Calculated properties

Zr3MoN4 (space group Cmmm), uniaxially strained by -0.75% along [010]
functional: PBEsol
lattice constant a: 6.303 Å
lattice constant b: 8.906 Å
lattice constant c: 3.197 Å
density: 7.877 g/cm³
mean distance to the nearest neighbour: 2.222 Å
shortest distance from N to its first shell of neighbours: 2.210 Å

YSc2Al2N5 (space group R3m)
functional: PBE
lattice constant a: 3.148 Å
lattice constant c: 38.18 Å
density: 4.602 g/cm³
mean distance to the nearest neighbour: 2.190 Å
shortest distance from Al to its first shell of neighbours: 2.133 Å
longest distance from Al to its first shell of neighbours: 2.145 Å

PtCu6Al (space group R-3m)
functional: LDA
lattice constant a: 4.049 Å
lattice constant c: 20.05 Å
density: 10.56 g/cm³
mean distance to the nearest neighbour: 2.455 Å

FeB-type MnB (space group Pnma), ferromagnetically ordered
functional: PBE
lattice constant a: 5.444 Å
lattice constant b: 2.980 Å
lattice constant c: 4.114 Å
density: 6.544 g/cm³
mean distance to the nearest neighbour: 1.982 Å
measured: MnB (Pnma): a = 5.563, b = 2.977, c = 4.147 Å (300 K, diffraction, on the paper's own axes), density = 6.2 g/cm³ (288 K)

ordered MoS0.5Te1.5 (space group Imm2)
functional: r²SCAN+rVV10
lattice constant a: 3.443 Å
lattice constant b: 28.29 Å
lattice constant c: 5.937 Å
density: 6.970 g/cm³
mean distance to the nearest neighbour: 2.617 Å
shortest distance from Te to its first shell of neighbours: 2.699 Å

Mg2PdZn (space group P4/mmm), +1% uniaxial strain along [001]
functional: PBEsol
lattice constant a: 3.198 Å
lattice constant c: 6.397 Å
density: 5.593 g/cm³
mean distance to the nearest neighbour: 2.745 Å
shortest distance from Pd to its first shell of neighbours: 2.720 Å
longest distance from Pd to its first shell of neighbours: 2.720 Å

Bi3Fe2AlO9 (space group Cmmm)
functional: PBEsol
lattice constant a: 5.376 Å
lattice constant b: 16.19 Å
lattice constant c: 3.775 Å
density: 9.192 g/cm³
mean distance to the nearest neighbour: 2.016 Å

Ru3Ni (space group Pmmm), +1% isotropic strain within the (001) plane
functional: PBEsol
lattice constant a: 2.668 Å
lattice constant b: 3.743 Å
lattice constant c: 5.151 Å
density: 11.68 g/cm³
mean distance to the nearest neighbour: 2.538 Å
shortest distance from Ni to its first shell of neighbours: 2.576 Å

cubic Ti3Sb
functional: PBE
lattice constant a: 5.219 Å
density: 6.198 g/cm³
mean distance to the nearest neighbour: 2.687 Å
measured: a = 5.217 Å (A15)

LaCoNi8In2 (space group P4/mbm)
functional: PBE
lattice constant a: 8.324 Å
lattice constant c: 4.863 Å

Nb3CN2 (space group Pmmn), -3% isotropic strain within the (001) plane
functional: PBE
lattice constant a: 3.045 Å
lattice constant b: 4.296 Å
lattice constant c: 9.754 Å
density: 8.297 g/cm³
mean distance to the nearest neighbour: 2.153 Å
shortest distance from C to its first shell of neighbours: 2.149 Å

Ag3Cu3Sn2 (space group Pm), uniaxially strained by +2% along [001]
functional: r2SCAN
lattice constant a: 4.825 Å
lattice constant b: 4.507 Å
lattice constant c: 6.107 Å
density: 9.399 g/cm³
mean distance to the nearest neighbour: 2.730 Å
shortest distance from Sn to its first shell of neighbours: 2.691 Å